First-principles data

Compound & Symmetry & Case & Functional & Remark & Computed electronic band gap [eV] & experimental value \\
\hline
RbNb2O6 & Fd-3m & - & DFT (LDA) & - & 0.0 & - \\
rock-salt lead monotelluride & Fm$\bar{3}$m, cubic & +1.6% isotropic strain within the (111) plane & DFT (LDA) & - & 0.4 & unstrained PbTe (Fm-3m): band gap = 0.29 eV (bulk) \\
2H-PbI2 & P-3m1 & -1.5% biaxial strain in the (0001) plane & PBE0 & - & 3.5 & unstrained PbI2 (hexagonal, P-3m1): band gap = 2.57 eV \\
ordered In$_{0.5}$Ga$_{0.5}$P & P3m1, trigonal & - & GW (G₀W₀@LDA) & - & 1.0 & In0.5Ga0.5P (alloy, F-43m): band gap = 1.9 eV (295 K) \\
GaAl$_2$As$_2$Sb & P3m1, trigonal & - & HSE03 & - & 0.7 & - \\
YNbO4 & Cmmm & at 6 GPa & DFT-r2SCAN & - & 2.8 & YNbO4 (C2/c) at ambient pressure: optical gap = 4.3 eV (luminescence excitation spectrum) \\
ordered Ge$_{0.25}$Si$_{0.75}$ & P3m1, trigonal & - & GW (G₀W₀@PBE) & - & 0.9 & - \\
SrCaSn$_2$O$_6$ & P4/mmm, tetragonal & keeping the SrPbSn$_2$O$_6$ lattice & DFT-PBE & - & 1.3 & - \\
CsMnI3 & P63/mmc & - & revTPSS & - & 2.1 & - \\
ScTiTaO$_6$ & P4$_2$nm, tetragonal & - & PBEsol+U & - & 2.5 & - \\
Cu2NiSn & Cmcm & -0.5% biaxial strain in the (001) plane & DFT (LDA) & - & 0.0 & - \\
Pb$_2$SbTaO$_6$ & P4/mmm, tetragonal & pressure: 8 GPa & DFT-r2SCAN & - & 0.0 & - \\
brookite TiO2 & Pbca & +3.6% shear strain between [010] and [001] & DFT-HSE06 & - & 3.8 & unstrained TiO2 (brookite, Pbca): band gap = 3.0 eV \\
hcp elemental cadmium & - & -4.5% isotropic strain within the (10$\bar{1}$0) plane & DFT-r2SCAN & doubtful & 0.0 & unstrained Cd (P63/mmc): band gap = 0 eV (a metal, no gap) \\
BiSbSe$_3$ & - & ultrathin sheet, under an in-plane biaxial strain of +1% & DFT-HSE06 & - & 1.1 & - \\
InGaPAs & R3m & +1.2% biaxial strain in the (0001) plane & r²SCAN+D3(BJ) & - & 0.4 & - \\